* (C₅H₆N₅)₂Cl₂·H₂O (space group P2/c): HSE06+D3 atomic volume 10.1 Å³/atom; vs lab value: volume = 10.00 Å³/atom (90 K, diffraction)
* SrCa3O4 (space group Pm-3m): a model fitted to full electron-phonon transport (PBEsol, on bands fitted to HSE06's) n-type PF_max (averaged over directions, model fitted to full electron-phonon matrix elements) 7.2 μW/(cm K²)
* AgBS₂ (space group I-42d): r2SCAN density ρ 4.70 g/cm^3, formation energy with respect to competing phases 44 meV per atom, atomization energy per atom 4.07 eV per atom
* BaSn3O4 (space group P-62c): r2SCAN κL along a at room temperature (BTE, r2SCAN) 1.85 W/mK, lattice thermal conductivity along the b axis at room temperature (BTE, r2SCAN) 1.85 W/mK, c-axis lattice thermal conductivity at room temperature from the Boltzmann transport equation with r2SCAN 6.88 W/mK, mean free path above which phonons carry half of the heat at room temperature (Boltzmann transport, r²SCAN) 40.5 nm, average lattice thermal conductivity κL at room temperature without isotope scattering (Boltzmann transport equation, r2SCAN) 3.57 W/mK, four-phonon scattering fraction for heat-carrying modes at room temperature from the Boltzmann transport equation with r2SCAN 7.0 %
* Mg₂SnSiP₄ (space group I-4), temperature: 900, carriers: electrons, doping: 19: r²SCAN's bands with HSE06's correction to the gap (with spin-orbit coupling) calculated electronic band gap Eg with SOC included 2.33 eV
* SrZnO₂ (space group Pnma), (102) facet: r2SCAN surface formation energy 1.17 J m-2
* Nd₄Ni₃MnO₁₂ (space group P-1): r²SCAN+U density ρ 7.35 g/cm^3, formation energy with respect to competing phases 0 meV per atom
* NbAsO₅ (space group C2/c), (010) facet: r²SCAN+rVV10 ionisation energy 7.31 eV